{"compound": "ZnCdBi₄Se₈", "space_group": "C2, #5", "method": "PET-MAD-S 1.6 (machine-learned potential)", "lowest optical phonon at the zone centre (negative if imaginary) [cm⁻¹]": -46.53}
{"compound": "Sb₂S₃", "space_group": "C2/m, #12", "method": "PBE+D3(BJ)", "lowest optical phonon at the zone centre (negative if imaginary) [cm⁻¹]": 39.59}
{"compound": "GeC", "system": "sheet, uniaxial ε = -0.8% along the shortest lattice translation", "method": "PBE+D3", "lowest optical phonon at the zone centre (negative if imaginary) [cm⁻¹]": 296.6}
{"compound": "hexagonal close-packed Zr", "system": "(10-10) in-plane biaxial strain of -3%", "method": "DFT-PBE", "lowest optical phonon at the zone centre (negative if imaginary) [cm⁻¹]": 65.54}
{"compound": "Sr₂PNbTe₆", "space_group": "P-3m1, #164", "method": "MACE-MPA-0 (machine-learned potential)", "lowest optical phonon at the zone centre (negative if imaginary) [cm⁻¹]": -71.94}
{"compound": "CaC2-II", "space_group": "C2/c", "method": "DFT-r2SCAN", "lowest optical phonon at the zone centre (negative if imaginary) [cm⁻¹]": 92.44}
{"compound": "CdZnSSe", "space_group": "P3m1, #156", "method": "DFT (LDA)", "lowest optical phonon at the zone centre (negative if imaginary) [cm⁻¹]": 44.10}
{"compound": "EuPtAlGe₂", "space_group": "Imm2, #44", "method": "MACE-MPA-0 (machine-learned potential)", "lowest optical phonon at the zone centre (negative if imaginary) [cm⁻¹]": 65.80}
{"compound": "wurtzite AlAs", "space_group": "P6₃mc, #186", "method": "DFT-PBEsol", "lowest optical phonon at the zone centre (negative if imaginary) [cm⁻¹]": 67.08, "mean electronic relative permittivity": 9.543, "expt.": "AlAs (F-43m): electronic permittivity = 8.16"}
{"compound": "2H-SiC", "space_group": "P6₃mc, #186", "system": "(11-20) in-plane biaxial strain of -1%", "method": "MEAM (force field)", "lowest optical phonon at the zone centre (negative if imaginary) [cm⁻¹]": 241.0}
{"compound": "SnSi₂O₆", "space_group": "C2/c, #15", "method": "DFT-PBEsol", "lowest optical phonon at the zone centre (negative if imaginary) [cm⁻¹]": 117.2, "mean electronic relative permittivity": 3.102, "long-wavelength refractive index (mean over directions)": 1.761}
{"compound": "Ag₁₂Sn₃Sb", "space_group": "Pmm2, #25", "method": "MACE-MPA-0 (machine-learned potential)", "lowest optical phonon at the zone centre (negative if imaginary) [cm⁻¹]": 35.73}
{"compound": "hcp Sc", "space_group": "P6₃/mmc, #194", "method": "PET-MAD-S 1.6 (machine-learned potential)", "lowest optical phonon at the zone centre (negative if imaginary) [cm⁻¹]": 145.4}
{"compound": "HfSnO₄", "space_group": "P-42₁m, #113", "method": "DFT-PBE", "lowest optical phonon at the zone centre (negative if imaginary) [cm⁻¹]": 99.13, "mean electronic relative permittivity": 4.594, "long-wavelength refractive index (mean over directions)": 2.143, "birefringence (extraordinary less ordinary index)": 0.127}
{"compound": "In₄SbP₃", "space_group": "P-43m, #215", "method": "GFN1-xTB (tight binding)", "lowest optical phonon at the zone centre (negative if imaginary) [cm⁻¹]": 22.97}
{"compound": "HfSSe", "space_group": "P2/m", "system": "+2.25% biaxial strain in the (100) plane, other dimensions held", "method": "PET-OMat-S+D3(BJ) (machine-learned potential)", "lowest optical phonon at the zone centre (negative if imaginary) [cm⁻¹]": 55.98}